| formula | symmetry | system | method | result | experiment |
|---|---|---|---|---|---|
| K2SrAl4Si4 | I4/mmm | - | r²SCAN+rVV10 | ΔHf -0.22 eV per atom | - |
| Mg2Co5SiB2 | P4/mbm | (311) surface, no spin | r2SCAN | work function 4.39 eV | - |
| MgGaGeN3 | #8 | - | r2SCAN | G-modulus 96 GPa; Young's modulus E 243 GPa | - |
| Ca6HgSn2Te9 | #162 | - | r2SCAN | calculated bandgap energy 0.45 eV | - |
| Cs2Zn3S4(112) surface | #72 | - | r2SCAN | specific surface energy 0.36 J/m2 | - |
| aluminum orthovanadate | #63 | - | r2SCAN | ΔHf -2.84 eV per atom | - |
| NaTiS4 | #15 | - | DD-RSH-CAM | calculated Eg^dir − Eg (DD-RSH-CAM) 0.15 eV | - |
| Ni5CuGe3 | P63/mcm | - | r2SCAN | D_calc 9.08 g/cm3; decomposition energy (negative if stable) 42 meV per atom; cohesive energy per atom 4.51 eV per atom; density of states at the Fermi energy 0.44 per eV per atom | - |
| Mn2Sc3AlO8 | #198 | - | r²SCAN+U | net spin moment 0.00 μB/atom | - |
| orthorhombic GdTiO3 | - | - | HSE06 | net spin moment 1.20 μB/atom | net moment = 1.2 μB/atom (by magnetometry, on a single crystal) |
| half-Heusler ZrRuTe | - | hydrogen interstitial (H_i) | r²SCAN+rVV10, against HSE06's band edges | donor ionization energy ΔED from the conduction band edge 0.62 eV; acceptor ionization energy 1.19 eV; distance of the deepest charge transition level from the closer band edge 0.62 eV; E_f(H_i⁺, EF = E_VBM) 0.67 eV | - |
| GeB6 | R-3m | - | r2SCAN | cell volume per atom 9.5 Å^3/atom | - |
| KLi2Ba2H5Cl2 | #139 | - | r2SCAN | D_calc 3.06 g/cm3; decomposition energy (negative if stable) 68 meV per atom; cohesive energy per atom 2.97 eV per atom | - |
| NaLiSr8Si2S8 | #5 | - | r²SCANh | calculated bandgap energy 1.69 eV | - |
| SrPtAl4 | #51 | - | r2SCAN | calculated bandgap energy 0.00 eV | - |
| CaInP12ON21 | #11 | - | r²SCAN+rVV10 | compression modulus 173 GPa | - |